DFT results

## Cu2Sb [P4/nmm], -1.5% uniaxial strain along [110]
r2SCAN results
average DOS within approximately ±0.2 eV of the Fermi level: 0.272 states/eV per atom
ΔE vs. the undeformed cell: 0.964 meV per atom
longitudinal stress in uniaxial tension (+) or compression (−): -1.363 GPa

## trigonal ordered Mg₀.₅Zn₀.₅O [P3m1], +3% uniaxial deformation along [112̄0], cell otherwise fixed
RPBE+D3 results
theoretical energy band gap: 1.75 eV
lab value: Mg0.5Zn0.5O (alloy, P63mc): band gap 4.5 eV (film)

## rhombohedral Ba₂BiSbO₆
HSE06@PBE results
theoretical minimum direct band gap: 4.095 eV

## trigonal FePtPd [P3m1]
PBE results
remark: not the ground state
crystal density: 13.60 g/cm^3
nearest-neighbor distance averaged over all atoms: 2.641 Å
a-axis lattice constant: 2.753 Å
c lattice constant: 6.645 Å
average of the 12 shortest interatomic distances from the Pd site: 2.760 Å

## orthorhombic K₂NaInAs₂ [Ibam]
PBE results
crystal density: 3.343 g/cm^3
nearest-neighbor distance averaged over all atoms: 3.033 Å
a-axis lattice constant: 6.826 Å
b-axis length: 15.52 Å
c lattice constant: 6.860 Å
average of the 4 shortest interatomic distances from the In site: 2.764 Å
lab value: a = 6.771, b = 15.288, c = 6.783 Å (diffraction, on the paper's own axes); K2NaInAs2 (orthorhombic): density 3.461 g/cm³ (calculated from X-ray cell)

## rhombohedral ordered ZnS₀.₅Te₀.₅ [R3m], +1.6% equibiaxial strain in (0001)
Stillinger-Weber (force field) results
lowest ω_opt(Γ) (< 0 if imaginary): 84.65 cm⁻¹

## Ba10P5ClBr4 [R-3m]
PET-OMat-S (machine-learned potential) results
mean atomic volume: 38.0 Å³ per atom

## tetragonal Ti₂Rh₅Cu₂Al₅ [P4mm]
rev-vdW-DF2 results
remark: doubtful: it includes the strain energy of another functional's geometry
formation energy per atom: -0.76 eV atom⁻¹